First-principles data

We ran HSE06@PBE on a substitutional Hg impurity at the Cd site (site 5 of 7) in trigonal Cd7ZnSe8 (P3m1, #156) (site fraction 1/21) and found that its calculated widest gap near the Fermi level is 1.353 eV and its calculated gap between filled and empty levels is 1.353 eV. When hexagonal Cs3CuO (P63/mmc, #194) is calculated with hybrid DFT (HSE06), the calculated widest gap near the Fermi level is 2.380 eV and the calculated gap between filled and empty levels is 2.380 eV. We ran DFT (r2SCAN) on a neutral Al antisite on the P site in tetragonal Ga2AlPAs2 (I-4m2, #119) (30-atom supercell, +2% in-plane biaxial strain, (001)-oriented in the ordered crystal's frame) and found that its calculated widest gap near the Fermi level is 0.856 eV and its calculated gap between filled and empty levels is 0.000 eV. We ran DFT (r2SCAN) on LiSbS3 (R3c) and found that its calculated widest gap near the Fermi level is 0.779 eV and its calculated gap between filled and empty levels is 0.779 eV. We ran DFT (PBE) on rock-salt lead telluride (Fm-3m, #225) and found that its calculated widest gap near the Fermi level is 0.686 eV and its calculated gap between filled and empty levels is 0.686 eV. In the lab, PbTe (Fm-3m) shows a band gap of 0.19 eV (rock salt, 4 K, earlier experiment). We ran HSE06@PBE on a neutral Se vacancy defect (site 2 of 5) in monoclinic Ga8Te2Se5S (Pm, #6) (supercell of 32 atoms) and found that its calculated widest gap near the Fermi level is 0.623 eV and its calculated gap between filled and empty levels is 0.623 eV. We ran PBE+D3(BJ) on a neutral O vacancy defect (next to 3 Mg and 3 Zn) in rhombohedral Mg3Zn2O5 (R-3m, #166) (supercell of 40 atoms) and found that its calculated widest gap near the Fermi level is 1.375 eV and its calculated gap between filled and empty levels is 1.375 eV. We ran HSEsol on monoclinic Sn2Si3Ge5 (C2, #5) and found that its calculated widest gap near the Fermi level is 1.026 eV and its calculated gap between filled and empty levels is 1.026 eV. We ran DFT (PBE) on a substitutional Ge impurity at the Ga site in rhombohedral AlGaN2 (R-3m, #166) (dopant: Ge, 6.25%) and found that its calculated widest gap near the Fermi level is 1.558 eV and its calculated gap between filled and empty levels is 0.000 eV. When N substituting for O (next to 3 Nb) in B-Nb2O5 (C2/c) (1 in 20) is calculated with HSE06@PBE (remark: doubtful), the calculated widest gap near the Fermi level is 2.483 eV. Experimentally, undoped Nb2O5 (phase not stated) has a band gap of 3.4 eV (approximate). We ran DFT (PBE) on a two-dimensional structure of InSb3Te6 and found that its calculated widest gap near the Fermi level is 0.261 eV and its calculated gap between filled and empty levels is 0.261 eV. We ran HSE06@PBE on a neutral Se vacancy defect (site 2 of 6) in monoclinic MgCd4ZnSe6 (Pm, #6) (supercell of 24 atoms) and found that its calculated widest gap near the Fermi level is 2.115 eV and its calculated gap between filled and empty levels is 2.115 eV. We ran HSEsol on a neutral Se-on-Hf antisite (next to 3 S and 3 Se) in Hf2ZrS3Se3 (P3m1) (36-atom cell) and found that its calculated widest gap near the Fermi level is 0.613 eV and its calculated gap between filled and empty levels is 0.613 eV. We ran DFT-LDA on cubic aluminum nitride (F-43m, #216) and found that its calculated widest gap near the Fermi level is 3.245 eV and its calculated gap between filled and empty levels is 3.245 eV. When it is measured, the band gap is 5.34 eV (zincblende). We ran hybrid DFT (HSE06) on a neutral S vacancy defect (next to 3 Sn) in trigonal HfSnS4 (P-3m1, #164) (supercell of 24 atoms) and found that its calculated widest gap near the Fermi level is 1.194 eV and its calculated gap between filled and empty levels is 1.194 eV. We ran HSE06@PBE on a substitutional Ge impurity at the Si site in stishovite (silica) (P42/mnm, #136) (site fraction 1/8) and found that its calculated widest gap near the Fermi level is 6.681 eV and its calculated gap between filled and empty levels is 6.681 eV. As measured, undoped SiO2 (P42/mnm) has an optical gap of 8.75 eV (single crystal, 290 K, optical absorption threshold).